Calculated properties

## ScInN2 (P-4m2, no. 115)
GGA-PBEsol results
mean atomic volume: 15 A^3/atom

## In4AsN3 (P-43m, no. 215), under uniaxial strain of +2.25% in the [111] direction
DFT-LDA results
mean atomic volume: 18 A^3/atom

## Pd5Pb3 (Pbam, no. 55)
GGA-PBE results
mean atomic volume: 20 A^3/atom

## SnSi2O6 (C222, no. 21), under 2 GPa pressure
GGA-PBE results
mean atomic volume: 16 A^3/atom

## WMoS3Se (Cm, no. 8), -1.5% biaxial strain parallel to (100)
GFN1-xTB (tight binding) results
remark: doubtful: it relaxed to a cell whose proportions differ from the given one's by over 8%
mean atomic volume: 17 A^3/atom

## fluorite-type nickel disilicide, under uniaxial strain of -0.75% in the [110] direction
GFN1-xTB (tight binding) results
mean atomic volume: 15 A^3/atom
measured: unstrained NiSi2 (Fm-3m): volume = 13.17 Å³/atom (diffraction)

## HfMo5CN5 (P3m1, no. 156), -4.5% biaxial strain parallel to (11-20)
r²SCAN results
mean atomic volume: 10 A^3/atom

## MoAl2 (Cmmm)
RPBE results
mean atomic volume: 15 A^3/atom